At the DFT-LDA level, ordered Mg0.375Zn0.625O (space group Cm) (-2.25% biaxial strain in the (100) plane, other dimensions held) shows an effective mass of electrons of 0.23 m_0.
At the DFT (PBE) level, GaBP2 (space group R3m) shows a calculated minimum vertical band gap of 1.158 eV.
According to DFT (PBE), PbSn2Si5 (space group Pm) has a V/N of 26.3 A^3/atom.
According to GFN1-xTB (tight binding), Ga2InP2As (space group P3m1) (at 2 GPa) (remark: without LO-TO splitting) has a highest phonon wavenumber at q = 0 (without LO–TO splitting) of 353 cm⁻¹.
According to r2SCAN+D3(BJ), Al2NP (space group P3m1) has a V/N of 13.7 A^3/atom.
At the PET-OMAD-S (machine-learned potential) level, ordered In0.5Ga0.5As0.5Sb0.5 (space group I-4m2) shows a V/N of 28.4 A^3/atom.
At the DFT (PBEsol) level, tetragonal WO3 (space group P4/ncc) (at 8 GPa) shows a lowest zone-center optical phonon frequency (negative if imaginary) of -73.02 cm⁻¹.
At the GFN1-xTB (tight binding) level, ordered Sn0.2Si0.8C (space group P3m1) shows a V/N of 11.7 A^3/atom.
At the MACE-MPA-0 (machine-learned potential) level, NiCo2PtB4 (space group Pm) shows a compression modulus of 279 GPa.
Experiment gives PbLi2GeS4 (I-42m) a band gap of 2.41 eV. At the HSE06@PBE level, PbLi2GeS4 (space group I-4) shows a calculated band gap Eg of 2.01 eV.
In the lab, SiC (6H, P63mc) shows a band gap of 2.9 eV (298 K). At the mBJ level, 19H-SiC shows a calculated band gap Eg of 2.92 eV.
According to DFT (PBEsol), RbKAs2F12 (space group P-1) (-1.6% biaxial strain in the (001) plane) has a distance from As to its farthest first-shell neighbor of 1.754 angstrom and a lattice strain Δd/d0 of the (001) planes of 0.828 %.
At the DFT (PBEsol) level, Si2GeN4 (space group P2_1/m) (+2.4% biaxial strain in the (100) plane) shows an effective mass of electrons of 0.41 m_0.
In experiments on CuAl (C2/m), the formation enthalpy is -9.8 kcal/mol, or -0.212 eV/atom (298 K). At the DFT-LDA level, eta2-CuAl shows a heat of formation of -0.26 eV per atom.
According to DFT (PBE), a sheet of InS (+1.6% uniaxial strain in its plane, at right angles to a shortest lattice vector, other dimensions held) has an effective mass of electrons of 0.23 m_0.
According to DFT-LDA, AuLiS (space group Fddd) (+3% biaxial strain in the (100) plane, other dimensions held) has a calculated minimum vertical band gap of 1.295 eV.
When Co3S4 (Fd-3m) is measured, the formation enthalpy is -360 kJ/mol, or -0.53 eV/atom (298 K, thermochemical tables). According to DFT-LDA, spinel Co3S4 has a heat of formation of -0.72 eV per atom.
At the r2SCAN meta-GGA level, Mn2OSe (space group R-3m) shows a density of electronic states g(E) within roughly 0.2 eV on either side of the Fermi level of 0.457 states/eV per atom, a Fermi-surface average of vF of 3.780 10⁵ m/s, a DOS spin polarization near EF of 0.91 % and a highest spin moment of any atom of 4.281 μB.
At the PET-OMat-S (machine-learned potential) level, CuAuMg6 (space group P4/mmm) shows a compression modulus of 48 GPa.
At the DFT (PBEsol) level, VTiGe2 (space group Pmmm) shows a crystal density of 6.888 g/cm^3, an average nearest-neighbor distance ⟨dNN⟩ of 2.560 angstrom, a unit-cell parameter a of 3.496 angstrom, a b-axis length of 3.742 angstrom, a c lattice constant of 4.498 angstrom and an average distance from the Ge site to its 12 nearest neighbors of 2.778 angstrom.
According to r2SCAN meta-GGA, MgSnZn2O4 (space group C2/m) (remark: doubtful) has a reciprocal of the direction-averaged inverse hole effective mass of 1.042 m_0.
According to PBEsol+D3(BJ), ZnHgAsI (space group P3m1) has a heat of formation of -0.15 eV per atom.
According to HSE06 hybrid DFT, a sheet of ScAsSe2Te (on the lattice of ScSbSe2Te) (remark: doubtful: the step to a band edge, which was taken from another method's bands, may not hold here) has a calculated band gap Eg of 1.57 eV.
According to r2SCAN meta-GGA, AlGaBP3 (space group P3m1) has a reciprocal of the direction-averaged inverse hole effective mass of 0.278 m_0.